Cd(HCO2)(OH) (Pmn21) by DFT-r2SCAN => ΔEf -1.08 eV atom⁻¹
SrPdH (P4/mmm) by DFT-r2SCAN => ΔEf -0.57 eV atom⁻¹
BaZn2 (Imma) by DFT-r2SCAN => ΔEf -0.20 eV atom⁻¹
WOBr2 (C2/m) by optB86b-vdW => ΔEf -1.10 eV atom⁻¹; vs experiment: WOBr2 (phase not stated): formation enthalpy -557.3 kJ/mol (single crystal)
ZrTiSe4 (P2/c) by r2SCAN+rVV10 => ΔEf -1.42 eV atom⁻¹
bismuth(I) fluoride (P-3m1) by DFT-r2SCAN => ΔEf -1.61 eV atom⁻¹
YGe3 (Cmcm) by r2SCAN+rVV10 => ΔEf -0.51 eV atom⁻¹
YBC (Pnnm) by DFT-r2SCAN => ΔEf -0.58 eV atom⁻¹
CuCrF6 (R-3) by r2SCAN+U => ΔEf -2.38 eV atom⁻¹
NiSnSe (Pca21) by r2SCAN+rVV10 => ΔEf -0.38 eV atom⁻¹
Ba2Pd2I (P63/mmc) by r2SCAN+rVV10 => ΔEf -1.06 eV atom⁻¹
monopotassium phosphate (Fdd2) by DFT-r2SCAN => ΔEf -1.97 eV atom⁻¹; vs experiment: KH2PO4 (I-42d): formation enthalpy -1568 kJ/mol (298.15 K, National Bureau of Standards evaluation)
YSiBr (P-3m1) by rev-vdW-DF2 => ΔEf -1.25 eV atom⁻¹
RbKCdSiS4 (I-4) by DFT-r2SCAN => ΔEf -1.16 eV atom⁻¹
TiCu4Ag (F-43m) by DFT-PBE => ΔEf -0.04 eV atom⁻¹
BiPO4 (I-42m) by DFT-r2SCAN => ΔEf -2.06 eV atom⁻¹; vs experiment: BiPO4 (monoclinic, P21/c): formation enthalpy -1173 kJ/mol